| Crystal | Symmetry | Case | experiment | Theory | Remark | Result |
|---|---|---|---|---|---|---|
| orthorhombic C₃Si₅ | Pmm2 | - | - | r²SCAN | - | cell volume per atom 13.0 Å³/atom |
| tetragonal FePt₄AgGa₂ | P4/mmm | - | - | MACE-MPA-0 (machine-learned potential) | not the ground state | softest optical mode frequency at q = 0 (negative if unstable) 56.58 cm⁻¹ |
| orthorhombic Sr₄In₃Al | Pmm2 | - | - | r²SCAN | - | cell volume per atom 34.8 Å³/atom |
| tetragonal Ti₂MnFeNi₂Al₂ | P4̄m2 | - | - | MACE-MPA-0 (machine-learned potential) | - | elastic constant C44 99.57 GPa; isotropic Poisson ratio (VRH) 0.273; vL (polycrystal) 6.335 km s⁻¹; aggregate shear-wave velocity VS 3.539 km s⁻¹; Debye temperature (elastic) 506.6 K |
| trigonal BaZn₂As₂ | P3̄m1 | -2% (0001) biaxial strain | - | HSE06 | - | onset energy of strong light absorption (abs. coeff. 10/μm) 1.771 eV; spectral reflectance at 589 nm 39.53 %; refractive index at 589 nm 4.078; k (589 nm) 1.091; refractive index at 193 nm 1.294; k (193 nm) 2.426 |
| monoclinic PbCdSn₂SeS₃ | Cm | - | - | r²SCAN | - | electron effective mass m* 0.23 m_0 |
| rhombohedral Sb₃InTe₆ | R3̄m | R3̄m ordering, 0% unlike pairs | - | MACE-MPA-0 (machine-learned potential) | doubtful: it includes the strain energy of another functional's geometry | E_form -0.19 eV per atom |
| Cu2GeS3 | Imm2 | +4.5% biaxial strain in the (100) plane, other dimensions held | unstrained Cu2GeS3 (Cc): band gap = 1.59 eV (exciton photoluminescence) | HSE06 | doubtful | calculated lowest direct band-gap energy E_dir 0.574 eV |